Computed values

Mo5O14Cl2 [Cm]; r2SCAN+rVV10; theoretical direct band gap: 2.00 eV
Ag2RuNbO6 [R3]; DFT (r2SCAN); net spin moment: 0.00 Bohr magnetons per atom
CuGaI2 [I4/mcm]; hybrid DFT (HSE06); theoretical direct band gap: 1.11 eV
Mg2Co4GeO8 [I4/mmm]; r2SCAN+U; E_f: -1.89 eV per atom
WCoP2 [P63/mmc]; DFT (r2SCAN); incompressibility: 229 GPa
CaHfAu2Ge2 [P-4m2]; DFT-PBE; E_f: -0.49 eV per atom
RhSn4 [C2/m]; DFT (r2SCAN); crystal density: 7.88 g cm⁻³; energy relative to the most stable decomposition products: 74 meV per atom; atomisation energy per atom: 3.87 eV per atom; total density of states (TDOS) at EF: 0.50 per eV per atom
lithium hexafluoroantimonate (LiSbF6) [R-3]; r2SCAN+rVV10; modulus of elasticity in shear: 24 GPa; Young's modulus (Y): 56 GPa
4H-SrMnO3 [P63/mmc]; r2SCAN+rVV10; crystal density: 5.53 g cm⁻³; energy relative to the most stable decomposition products: -48 meV per atom; atomisation energy per atom: 5.50 eV per atom
sodium lanthanum titanate (NaLaTi2O6) [R32]; DFT (r2SCAN); theoretical direct band gap: 2.58 eV
CsGeIBr2 [P4bm]; r2SCAN+rVV10; E_f: -1.12 eV per atom
Mn2FeO6 [P3]; r2SCAN+U; max. atomic moment: 3.97 μ_B; saturation magnetic polarisation Js: 0.00 T; energy gain of the FM state over the most stable alternative spin configuration: -36 meV per magnetic atom
manganese dioxide (MnO2) [P63/m]; r2SCAN+U; max. atomic moment: 2.61 μ_B; saturation magnetic polarisation Js: 0.00 T; energy gain of the FM state over the most stable alternative spin configuration: -21 meV per magnetic atom; vs measured: MnO2 (rutile, P42/mnm): ordered moment 2.34 μB (for Mn, neutron scattering)
lithium tungstate (Li2WO4) [Fd-3m]; r2SCANh; theoretical energy band gap: 6.22 eV; vs measured: Li2WO4 (R-3): optical gap 3.5 eV (indirect-transition Tauc fit, Kubelka-Munk Tauc plot)
Ta5OsB4 [P4/m]; DFT-PBE; modulus of elasticity in shear: 177 GPa; Young's modulus (Y): 439 GPa
MnHfN2 [I41/amd]; DFT (r2SCAN); max. atomic moment: 3.87 μ_B; saturation magnetic polarisation Js: 1.16 T; absolute DOS spin polarization at EF: 6 %; energy gain of the FM state over the most stable alternative spin configuration: 13 meV per magnetic atom
YOCl [R-3m]; QSGW; theoretical energy band gap: 7.99 eV
V4C2N [C2], compare: mixture; DFT-PBE; equilibrium volume V0 (GGA-PBE): 9.93 Å3/atom; ΔEf (PBE): -0.713 eV per atom
Mn3FeP4 [Cc]; DFT (r2SCAN); E_f: -0.50 eV per atom
ZnH4C4O4 [C2]; DFT-PBE; E_f: -0.77 eV per atom
Cs2CuHgCl6 [P42/mnm]; r2SCAN+rVV10; E_f: -1.50 eV per atom
LaSeI [P21/c]; DFT-PBE; atomic volume: 35.5 Å3/atom
TiMoSn [P63/mmc]; DFT (r2SCAN); net spin moment: 0.00 Bohr magnetons per atom
rubidium tetrafluoroaluminate (RbAlF4) [P4/mbm]; r2SCAN0; atomic volume: 13.4 Å3/atom; vs measured: volume 13.84 Å³/atom (diffraction)
La2Cr3Au9 [P-4m2]; DFT-PBE; atomic volume: 19.8 Å3/atom
TiHg [P4/mmm]; DFT (r2SCAN); modulus of elasticity in shear: 52 GPa; Young's modulus (Y): 136 GPa
RhTe3 [Pnnm]; r2SCAN+rVV10; crystal density: 7.83 g cm⁻³; atomisation energy per atom: 3.71 eV per atom; total density of states (TDOS) at EF: 0.061 per eV per atom
Rb2CoO3 [Cmcm]; hybrid DFT (HSE06); atomic volume: 20.2 Å3/atom
Ba2BC2N2(CN) [Imm2]; DFT (r2SCAN); atomic volume: 19.8 Å3/atom
Cm2Mo3Si4 [P21/c]; DFT-PBE; E_f: -0.57 eV per atom
ErCl3 [R32]; vdW-DF3-opt2; E_f: -2.45 eV per atom; vs measured: ErCl3 (monoclinic AlCl3 type, C2/m): formation enthalpy -995 kJ/mol (298 K, calorimetry)
K4CrS3 [Cc]; DFT (r2SCAN); atomic volume: 31.7 Å3/atom